PBEsol gives DyCsSe₂ [R3̄m] (fixed DyTlSe₂ cell) an average vF of 0.438 10⁵ m/s, a spin polarization P close to the Fermi level of -99.98 % and a maximum site-projected spin moment of 4.805 Bohr magnetons.

r2SCAN+D3(BJ) predicts that VTiSe3Te [Pm] has a density of states within about 0.2 eV of the Fermi energy of 0.400 states/eV per atom, a spin polarization P close to the Fermi level of 61.59 % and a maximum site-projected spin moment of 1.510 Bohr magnetons.

optPBE-vdW gives SrLiSb [P6₃/mmc] (remark: without LO-TO splitting) a highest optical phonon frequency at Γ of 359 cm⁻¹.

MACE-MPA-0 (machine-learned potential) predicts that Fe5Pt3 [I-4m2] (at 6 GPa) has a V/N of 13.2 Å3/atom.

PET-OMat-S (machine-learned potential) predicts that BeIn₂SiN₄ [I4̄2m] has a V/N of 11.9 Å3/atom.

BLYP gives SnHg₂STe₂ [Imm2] (remark: doubtful: it includes the strain energy of another functional's geometry) a formation enthalpy of -0.23 eV atom⁻¹.

PBEsol predicts that Ru₈GaGe₂ [Immm] has a density of states within about 0.4 eV of the Fermi energy of 0.990 states/eV per atom, a Hill shear modulus of 73.88 GPa, a Hill-averaged Young's modulus of 202.8 GPa, a Poisson's ratio (Hill) of 0.372, a polycrystalline P-wave velocity of 5.692 km/s and a shear sound speed (polycrystalline) of 2.569 km/s.

PBEsol predicts that Sc₄AgNi₂Mg [R3̄m] has a density of states within about 0.2 eV of the Fermi energy of 0.812 states/eV per atom, a Hill shear modulus of 26.28 GPa, a Hill-averaged Young's modulus of 71.78 GPa, a C11 of 129.6 GPa, a C12 of 71.72 GPa and a C13 of 70.28 GPa.

BEEF-vdW predicts that Zr₂TiVS₈ [P3̄m1] (1 GPa) has a maximum site-projected spin moment of 1.164 Bohr magnetons.

HSE06+D3(BJ) gives WHfS₄ [P6̄m2] a density of states within about 0.2 eV of the Fermi energy of 0.133 states/eV per atom.

rVV10 gives hexagonal graphite (carbon) (-0.75% strain applied along the [11̄00] axis) a V/N of 8.8 Å3/atom. Experimentally, unstrained C (P63/mmc) has a volume of 8.82 Å³/atom (diffraction).

PBEsol gives Li₂BaSiSTeSe₂ [Cm] a calculated E_gap of 1.47 eV.

PBEsol gives Zr₂CrAg [P4/mmm] a bulk modulus of 124 GPa.

PET-OMat-S (machine-learned potential) gives La₃PbN₂ [I4/mmm] a formation enthalpy of -1.11 eV atom⁻¹.

vdW-DF-cx gives SrPtIn [Pnma] a formation enthalpy of -0.80 eV atom⁻¹.

HSE06+D3(BJ) predicts that C₅H₈F₄N₂O [C2/c] (1 GPa) has a calculated lowest direct bandgap of 6.414 eV.

PBEsol gives Mn₂Fe₃Ge [P6₃/mmc] a density of states within about 0.4 eV of the Fermi energy of 1.002 states/eV per atom, a spin polarization P close to the Fermi level of 36.46 %, a Hill shear modulus of 86.90 GPa, a Hill-averaged Young's modulus of 224.9 GPa, a C11 of 310.1 GPa and a C12 of 99.70 GPa.

HSE06 gives TaRu₅Si₄ [P4/mmm] a V/N of 12.8 Å3/atom.

HISS predicts that FeMnCo₂Pt₈ [P3̄1m] (fixed FeMnCo₂Ni₈ cell) has a net magnetic moment μ of 1.11 μB/atom.

HSE12s predicts that KBiHf2O6 [R3] has a calculated lowest direct bandgap of 5.277 eV.

LDA predicts that Ca₂Li₅Al₂ [P4/mmm] has a V/N of 21.3 Å3/atom.

PET-OMat-S (machine-learned potential) gives Fe₅Pb [P3̄m1] a bulk modulus of 109 GPa.

HSE06 predicts that UFeSe₃ [Cmcm] has a calculated E_gap of 0.00 eV.

PBEsol predicts that BeZnSeTe [Pmm2] (remark: without LO-TO splitting) has a highest optical phonon frequency at Γ of 488 cm⁻¹.